First-principles data

Compound & Space group & Case & Theory & Remark & Result & experiment \\
\hline
GeBi$_2$S$_4$ & R$\bar{3}$m, rhombohedral & freestanding sheet, 1 layer & r2SCAN+rVV10 & - & average nearest-neighbor distance 2.719 Å; thickness between the outermost atoms 9.744 Å; length of lattice vector a 3.951 Å & - \\
delta-Sb$_2$Te & - & Ca substitutional on Sb (site 1 of 3), 1 in 24 & optB88-vdW & - & density of states within about 0.4 eV of the Fermi energy 0.227 states/eV per atom & - \\
SrLaAuIn & F$\bar{4}$3m, cubic & Lu substitutional on La, 1 in 8 & r2SCAN+SOC & - & energy of substitution 0.36 eV & - \\
(100) KInSe surface & Cmcm, orthorhombic & 12.1 Å film & optB88-vdW & doubtful & E$_{vac}$ − E$_F$ 3.14 eV & - \\
TaPdCu4 & F-43m & Hf substituting for Ta, 1 in 4 & r²SCAN & doubtful: the average over energy may be far from the value at the Fermi level itself, and can even change the other way & density of states within about 0.4 eV of the Fermi energy 0.449 states/eV per atom & - \\
BaSrIn$_4$P$_4$ & P2/m, monoclinic & - & r2SCAN+D3(BJ) & - & harmonic average of the effective mass of holes over crystal directions 0.124 m_e & - \\
ordered Sb$_2$Se$_{0.5}$Te$_{2.5}$ & P2/m, monoclinic & - & PET-OMat-S+D3(BJ) (machine-learned potential) & - & bulk modulus B 28 GPa & - \\
Y2GaSnGe & P21/m & Cd substituting for Ga, 1 in 6 & PET-OMAD-S (machine-learned potential) & - & energy of substitution 0.82 eV & - \\
Hg3ZnTe4 & Amm2 & - & HSE & - & computed width of the largest electronic gap close to E$_F$ 0.322 eV; computed electronic gap between occupied and empty levels 0.322 eV & - \\
MgLa2YO & P4/mmm & neutral La-on-Mg antisite, 40-atom cell & r2SCAN+SOC & - & density of states within about 0.4 eV of the Fermi energy 0.816 states/eV per atom & - \\
Mg$_3$Y$_3$Au$_2$Cu & P$\bar{6}$2m, hexagonal & - & r²SCAN & - & ΔE$_f$ -0.58 eV per atom & - \\
Cs2BaSn2S4 & C2/m & (010) surface, 6.2 Å film & GGA-PBEsol & - & E$_{vac}$ − E$_{CBM}$ 2.42 eV & - \\
Sr$_2$CoPtN & P4/mmm, tetragonal & - & MGGAC & - & density of states within about 0.4 eV of the Fermi energy 0.403 states/eV per atom & - \\
BaSbO$_3$ & R$\bar{3}$, rhombohedral & - & GW (G0W0@r2SCAN) & - & computed band gap E$_g$ 1.64 eV & BaSbO3 (breathing-distorted cubic perovskite, Fm-3m): smallest direct gap = 2.54 eV (powder, 300 K, diffuse reflectance spectroscopy) \\
TiCrN & P4/nmm, tetragonal & neutral N vacancy defect, 24-atom cell, from the pure elements & GGA-PBEsol & - & ΔE$_f$ 3.25 eV & - \\
La3Cu4P4 & Immm & - & r²SCAN & - & length of lattice vector a 4.056 Å; cell parameter along the b axis 4.198 Å; c-axis length 23.58 Å & - \\
(001) PdNi$_4$S$_8$ surface & F$\bar{4}$3m, cubic & 9.4 Å film & r²SCAN & - & average nearest-neighbor distance 2.229 Å; distance between the top and bottom atomic planes of the slab 7.253 Å; minimum interatomic distance 2.197 Å & - \\
Sr3AuIn3Ge2 & P31m & neutral Ge vacancy, 27-atom cell & r²SCAN & - & density of states within about 0.4 eV of the Fermi energy 0.254 states/eV per atom & - \\
Pb$_2$AlTaO$_6$ & R$\bar{3}$, rhombohedral & Ge substitutional on Al, 1 in 4 & GGA-PBEsol & doubtful & energy of substitution 5.47 eV & - \\
NiBi$_2$PtO$_6$ & R3, rhombohedral & - & r²SCAN & - & largest atomic spin magnetic moment 1.627 Bohr magnetons & - \\
Fe14GaGe & Cmmm & neutral Fe vacancy (site 1 of 6), 32-atom cell, from the pure elements & r²SCAN & - & ΔE$_f$ 2.07 eV & - \\
NaBa3Ru2O9 & P63/mmc & - & PBEsol+DMFT & not the ground state & maximum long-time d-shell magnetic moment in the paramagnetic phase 1.699 Bohr magnetons; max. d-shell μ$_{inst}$ 2.250 Bohr magnetons & - \\
Sc2PAs & R-3m & neutral Li interstitial, 28-atom cell, from the pure elements & AM05 & doubtful: it includes the strain energy of another functional's geometry & ΔE$_f$ 0.47 eV & - \\
K5LiSb2 & R-3m & - & PET-OMAD-S+D3(BJ) (machine-learned potential) & - & V/N 33.7 A^3/atom & - \\